DFT results

At the PBE+D3(BJ) level, Hf4S2Se3Te3 [P3m1] (+1% axial strain in the [1-100] direction) shows a density of states within about 0.4 eV of the Fermi level of 0.191 states/eV per atom, an energy relative to the unstrained cell of 0.630 meV/atom and a uniaxial stress, positive in tension of 0.888 GPa.
According to r²SCAN, Hf3Ti2N5 [C2/m] (+0.75% (100) biaxial strain) has a density of states within about 0.2 eV of the Fermi level of 0.386 states/eV per atom.
According to PBE+U, CoNiF6 [P4_2nm] has a largest spin moment on one atom of 1.830 μB.
In experiments on GaN (P63mc), the C33 is 379 GPa (wurtzite), the C44 is 105 GPa (298 K), the Poisson's ratio is 0.183 (298 K), the Knoop hardness is 10.8 GPa (wurtzite, 300 K), the longitudinal speed of sound is 7.8 km/s (from the single-crystal elastic constants) and the transverse speed of sound is 4.444 km/s (single crystal, average of measured single-crystal elastic constants). According to r²SCAN, wurtzite GaN [P63mc] has an elastic constant C33 of 400.8 GPa, an elastic constant C44 of 98.02 GPa, a Poisson's ratio (Hill average) of 0.257, a Vickers hardness (empirical estimate) of 17.26 GPa, a longitudinal speed of sound in a polycrystal of 7.560 km/s and a transverse speed of sound in a polycrystal of 4.324 km/s.
At the GGA-PBEsol level, Cd3SeTe2 [C2] (-1.5% (001) biaxial strain) shows a lattice constant a of 7.430 Å, a lattice constant b of 4.429 Å, a lattice constant c of 10.24 Å, a density of 6.619 g/cm³, a mean distance to the nearest neighbour of 2.737 Å and a shortest distance from Te to its first shell of neighbours of 2.801 Å.
According to SCAN, LaAsIn2O6 [P-3m1] has a theoretical band gap of 1.32 eV.
According to LDA, Mg5Pb [R32] (remark: doubtful) has a density of states within about 0.2 eV of the Fermi level of 0.473 states/eV per atom.
At the GGA-PBE level, SrAg4PbO4 [C2] (+1.5% biaxial strain in the (010) plane) shows an energy relative to the unstrained cell of 1.829 meV/atom and a mean in-plane stress, positive in tension of 1.040 GPa.
According to AM05, Hf2Au [I4/mmm] (on the lattice of Hf2Cu) has a density of states within about 0.2 eV of the Fermi level of 0.332 states/eV per atom and a mean Fermi velocity of 5.563 10⁵ m/s.
At the GGA-PBEsol level, Sn2Zn2Se3Te [P4/mmm] shows a formation energy of -0.30 eV/atom.
According to PBE+D3(BJ), AlB5P6 [Amm2] (pressurized to 4 GPa) has a volume of 14.8 Å³/atom.
According to GGA-PBEsol, Nb2F [Fmmm] has a density of states within about 0.2 eV of the Fermi level of 0.571 states/eV per atom, a mean Fermi velocity of 5.225 10⁵ m/s, a shear modulus (Hill average) of 55.35 GPa, a Young's modulus (Hill average) of 148.5 GPa, a Poisson's ratio (Hill average) of 0.342 and a longitudinal speed of sound in a polycrystal of 5.617 km/s.
According to GGA-PBE, TaNbAsP [Imm2] (-1% (001) biaxial strain) has a volume of 16.6 Å³/atom.
At the GGA-PBEsol level, CuVOTe [P4/nmm] shows a density of states within about 0.2 eV of the Fermi level of 0.516 states/eV per atom, a spin polarisation near the Fermi level of 73.36 % and a largest spin moment on one atom of 2.009 μB.
According to PBE+U, Gd2Cu6As5 [I4/mmm] has a lattice constant a of 3.921 Å and a lattice constant c of 29.65 Å.
According to SevenNet-l3i5 (machine-learned potential), Al4P2AsSb [Pmm2] (+2% axial strain along [010] at fixed cross-section) has a lowest optical phonon at the zone centre (negative if imaginary) of 78.30 cm⁻¹.
According to GGA-PBEsol, InGaNSb [P3m1] has a lattice constant a of 3.869 Å, a lattice constant c of 6.600 Å, a density of 6.218 g/cm³ and a mean distance to the nearest neighbour of 2.183 Å.
According to PET-OMAD-S (machine-learned potential), WMoSi4 [Cmmm] (+1.5% (100) biaxial strain) has an energy relative to the unstrained cell of 9.424 meV/atom and a mean in-plane stress, positive in tension of 7.280 GPa.
At the GGA-PBEsol level, ScAl3O6 [Cm] shows a volume of 9.6 Å³/atom.
At the GGA-PBEsol level, KBiF4 [Cmmm] (remark: doubtful) shows a mean electron effective mass of 1.11 m_e.
Experiment gives InN (P63mc) a volume of 15.39 Å³/atom (diffraction). According to GGA-PBE, zinc-blende InN has a volume of 16.1 Å³/atom.
According to PW91, a 2D sheet of BN (+0.8% in-plane biaxial strain) (remark: without LO-TO splitting) has a highest zone-center phonon frequency of 1303 cm-1.
According to PBE+D3(BJ), Bi2Sb2S3Te3 [R3m] has an elastic constant C33 of 45.76 GPa, an elastic constant C44 of 25.92 GPa and a Poisson's ratio (Hill average) of 0.249.
At the r²SCAN level, GeInSbTe4 [R3m] (remark: doubtful) shows a density of states within about 0.2 eV of the Fermi level of 0.594 states/eV per atom.